Computed values

r2SCAN+SOC gives the Hf-Ti-Al compound HfTi2Al4 [#139] a theoretical Eg of 0.00 eV.

PET-OMat-S (machine-learned potential) predicts that Sc2SbAsSe6 [Pm] has a mean atomic volume of 26.5 A^3/atom.

LDA gives YbIn2Sb2 (ytterbium indium antimonide) [#164] a DOS within ~0.2 eV of EF of 1.353 states/eV per atom.

AM05 predicts that MgZn2SbAs [#12] (remark: doubtful: it includes the strain energy of another functional's geometry) has a formation energy per atom of -0.17 eV atom⁻¹.

DD-RSH-CAM gives MgAl2TiO6 (magnesium aluminum titanium oxide) [#146] (uniaxial [0001] strain of -3.6%, laterally clamped) a theoretical minimum direct band gap of 7.144 eV.

Experiment gives FeC2N2S2 (C2/m) an ordered moment of 4.95 μB (for Fe, 10 K, neutron powder diffraction). LDA gives FeC2N2S2 [C2/m] (remark: not the ground state) a DOS within ~0.2 eV of EF of 0.634 states/eV per atom, a DOS spin polarization near EF of -75.69 % and a largest single-site spin moment (m_max) of 3.339 Bohr magnetons.

GGA-PBEsol gives NaTe (sodium telluride) [#194] a mean atomic volume of 31.6 A^3/atom.

GGA-PBEsol gives ordered LiCl0.5I0.5 [#122] ((001) in-plane biaxial strain of +1.5%) (remark: without LO-TO splitting) a highest phonon wavenumber at q = 0 (without LO–TO splitting) of 380 cm⁻¹.

r²SCAN gives LaZrB4 [P6/mmm] (remark: without LO-TO splitting) a highest phonon wavenumber at q = 0 (without LO–TO splitting) of 729 cm⁻¹.

PET-MAD-S 1.6 (machine-learned potential) gives the Zr-Ta-Pd-Zn compound ZrTa2Pd3Zn6 [#44] a mean atomic volume of 15.3 A^3/atom.

PBEsol+SOC gives the Mn-Re-Rh-Al compound MnReRh4Al6 [#139] a DOS within ~0.4 eV of EF of 0.400 states/eV per atom, a largest single-site spin moment (m_max) of 2.684 Bohr magnetons and a maximum magnitude of the site-projected orbital moment of 0.112 Bohr magnetons.

optB88-vdW gives W3SSe5 [P3m1] a DOS within ~0.2 eV of EF of 0.420 states/eV per atom.